Computed values

Q: What does PBEsol give for PtHfTe4 in P2/m, monoclinic (remark: doubtful: it includes the strain energy of another functional's geometry)?
A: The E_form is -0.47 eV/atom.

Task: estimate the LDA result for PdBr2 in R-3m (on the lattice of NiBr2).
Answer: C13 37.31 GPa, C33 53.57 GPa, C44 7.16 GPa and isotropic Poisson ratio (VRH) 0.406

Q: What does PBEsol give for Fe4ZnB4Si in Cmmm (spins alternating (001) planes)?
A: The V/N is 8.6 Å^3/atom.

Q: What does PBEsol give for TiSrO3 in P4mm, tetragonal (under 5 GPa pressure) (remark: doubtful)?
A: The lowest zone-centre optic mode frequency (negative when imaginary) is 70.90 cm^-1.

Task: estimate the PBE result for Ta2HfMgO8 in C2, monoclinic (-0.5% strain applied along the [001] axis).
Answer: theoretical direct band gap 3.909 eV

Task: estimate the PBEsol result for HfCo6Ge3Si3 in P-6m2 (-1.5% uniaxial strain along [11-20]).
Answer: unit cell dimension c 7.654 Å, ρ_calc 8.754 g/cm3, average nearest-neighbour interatomic distance 2.392 Å, shortest Co–neighbor distance in the first coordination shell 2.351 Å, longest Co–neighbour distance in the first coordination sphere 2.558 Å and mean lateral strain ε_lat 0.336 %

Task: estimate the r²SCAN+rVV10 result for Cd2SeTe in R3m, rhombohedral (-2% (0001) biaxial strain) (remark: without LO-TO splitting).
Answer: top zone-centre optical mode 182 cm^-1

Q: What does PET-OMat-S (machine-learned potential) give for NiPdCoRu in Pmmm, orthorhombic?
A: The V/N is 12.8 Å^3/atom.

Task: estimate the LDA result for YLaS3 in P3m1, trigonal (+0.5% strain applied along the [11-20] axis).
Answer: V/N 23.5 Å^3/atom

Q: What does LDA give for Sr3ZrHfTiO9 in Amm2 (at 5 GPa)?
A: The longest Zr–neighbour distance in the first coordination sphere is 2.075 Å and the relative volume variation is -2.564 %.

Task: estimate the MACE-MPA-0 (machine-learned potential) result for PbNaLi2 in Fm-3m, cubic (remark: without LO-TO splitting).
Answer: top zone-centre optical mode 274 cm^-1

Q: What does PET-MAD-S 1.6 (machine-learned potential) give for Ru?
A: The lowest zone-centre optic mode frequency (negative when imaginary) is 187.6 cm^-1.

Q: What does r²SCAN+rVV10 give for B2NAs in P-6m2, hexagonal?
A: The E_form is 0.62 eV/atom.

Task: estimate the MACE-MPA-0 (machine-learned potential) result for Ta2ZrGe3 in P-3m1, trigonal.
Answer: shear modulus (VRH average) 59.24 GPa, Hill-averaged Young's modulus 155.3 GPa, C11 206.2 GPa, C12 75.65 GPa, C13 121.2 GPa and C33 188.9 GPa

Q: What does PBEsol give for Si3C in R3m, rhombohedral?
A: The lowest zone-centre optic mode frequency (negative when imaginary) is 132.3 cm^-1.

Task: estimate the GFN1-xTB (tight binding) result for Mo4SSe7 in Cm, monoclinic (+2.4% (100) biaxial strain).
Answer: V/N 20.8 Å^3/atom

Q: What does PBE give for PdPtSi2 in Pmn21, orthorhombic?
A: The lattice parameter a is 3.560 Å, the b-axis length is 5.634 Å, the unit cell dimension c is 6.066 Å, the ρ_calc is 9.761 g/cm3, the average nearest-neighbour interatomic distance is 2.447 Å and the shortest Si–neighbor distance in the first coordination shell is 2.437 Å.

Task: estimate the PET-OMat-S (machine-learned potential) result for TiSiO4 in P-6m2, hexagonal (-0.5% strain applied along the [11-20] axis).
Answer: V/N 20.9 Å^3/atom

Q: What does SevenNet-l3i5 (machine-learned potential) give for CoRu2MnGe2 in P3m1, trigonal?
A: The bulk elastic modulus is 199 GPa.

Q: What does r2SCAN give for PdAuSi2 in Cmcm, orthorhombic (remark: doubtful: it includes the strain energy of another functional's geometry)?
A: The E_form is -0.02 eV/atom.

Q: What does CHGNet 0.3.0+D3(BJ) (machine-learned potential) give for Hf3ZrS8 in C2/m (+2% uniaxial strain along [001])?
A: The strain energy per atom is 1.274 meV/atom and the uniaxial stress (+ tensile, − compressive) is 1.085 GPa.

Q: What does PBEsol give for HfZr3Si4 in Pmmm?
A: The V/N is 17.4 Å^3/atom.

Task: estimate the LDA result for Ni2PdPtGe4 in Pm, monoclinic (shear strain of +1.5% between the [100] and [010] directions).
Answer: average nearest-neighbour interatomic distance 2.366 Å, shortest Ge–neighbor distance in the first coordination shell 2.305 Å and longest Ge–neighbour distance in the first coordination sphere 2.788 Å

Task: estimate the SevenNet-l3i5 (machine-learned potential) result for PbTaCa2O6 in P4/mmm, tetragonal (under 2.5 GPa pressure).
Answer: V/N 14.8 Å^3/atom

When unstrained TaKO3 (Pm-3m) is measured, the volume is 12.69 Å³/atom (298 K, diffraction).
Task: estimate the MACE-MPA-0 (machine-learned potential) result for cubic perovskite TaKO3 (-1.6% (001) biaxial strain).
Answer: V/N 12.8 Å^3/atom

Q: What does PBE give for Cu2GeO2 in C2/c?
A: The average distance from the Ge site to its 4 nearest neighbors is 2.112 Å.

Task: estimate the rVV10 result for TiInP2 in P4/mmm (on the lattice of ScInP2).
Answer: net spin moment 0.11 μB/atom

Q: What does PBE give for TaWCN in Pmm2?
A: The V/N is 10.8 Å^3/atom.

Q: What does GW (G0W0 from PBE) give for Pt2Ti2GeSi in P-4m2, tetragonal (+1.5% (001) biaxial strain)?
A: The theoretical direct band gap is 1.232 eV.

Q: What does PBEsol give for a two-dimensional crystal of ReVSe2S2 (-0.5% in-plane uniaxial strain perpendicular to the shortest lattice vector) (remark: doubtful)?
A: The EA is 4.34 eV.

In experiments on unstrained GaInZn3O6 (R-3m), the electron mass is 0.2 m_e (Seebeck coefficient against carrier density).
Task: estimate the PBE result for GaInZn3O6 in R3m, rhombohedral (+1% strain applied along the [0001] axis) (remark: doubtful: the differences between the cells may be largely numerical noise or rounding).
Answer: CBM effective mass 0.17 m0

Q: What does LAK give for In2PBi in R3m, rhombohedral?
A: The theoretical band gap is 0.00 eV.